{"compound": "Co-Ni compound Co3Ni", "space_group": "#187", "method": "DFT-PBEsol", "mean atomic volume [Å3/atom]": 10.3}
{"compound": "Zr-Co-Cu compound Zr2Co2Cu", "space_group": "#15", "method": "DFT-PBEsol", "mean atomic volume [Å3/atom]": 14.9}
{"compound": "cesium potassium thallium chloride CsK2TlCl4", "space_group": "#10", "system": "+1.5% biaxial strain in the (010) plane", "method": "DFT (r2SCAN)", "mean atomic volume [Å3/atom]": 34.9}
{"compound": "Rb2SiSb2", "space_group": "#72", "method": "hybrid DFT (HSE06)", "calculated bandgap [eV]": 1.18}
{"compound": "Nb-W-Fe compound Nb3WFe2", "space_group": "#123", "system": "no spin", "method": "vdW-DF-cx", "remark": "doubtful: it includes the strain energy of another functional's geometry", "energy relative to the ferromagnetically initialized state [meV per Fe atom]": 24.61}
{"compound": "selenium (Se)", "space_group": "#15", "system": "at 2 GPa", "lab value": "Se (P3221) at ambient pressure: smallest direct gap = 1.95 eV (at an unstated temperature)", "method": "HSEsol", "calculated smallest direct gap [eV]": 1.016}
{"compound": "manganese iron germanide MnFeGe", "space_group": "#59", "system": "+2.4% biaxial strain in the (001) plane, other dimensions held", "method": "hybrid DFT (HSE06)", "magnetization M [μB per atom]": 2.06}
{"compound": "HfZr2S4Se2", "space_group": "#164", "method": "MACE-MPA-0+D3(BJ) (machine-learned potential)", "lowest optical-branch frequency at the BZ center (negative for an imaginary mode) [cm-1]": 15.48}
{"compound": "Y7Ni2TeSe", "space_group": "#44", "system": "+0.5% uniaxial strain along [001]", "method": "DFT (r2SCAN)", "distance from selenium to the furthest atom in its first coordination sphere [Å]": 3.217, "mean lateral strain ε_lat [%]": -0.135}
{"compound": "CsCl-type LaIn", "method": "MACE-MPA-0 (machine-learned potential)", "VRH shear modulus G [GPa]": 14.33, "VRH Young's modulus [GPa]": 39.07, "stiffness matrix element C11 [GPa]": 53.40, "stiffness matrix element C12 [GPa]": 44.52, "stiffness matrix element C44 [GPa]": 29.70, "Poisson's ratio (Voigt–Reuss–Hill average)": 0.363}
{"compound": "potassium lithium scandium bromide K2LiScBr6", "space_group": "#87", "system": "+1.5% biaxial strain in the (001) plane", "method": "r2SCAN0", "calculated bandgap [eV]": 5.56}
{"compound": "HgMn2Zn2STe4", "space_group": "#1", "method": "HLE16", "effective mass of electrons [m₀]": 0.17}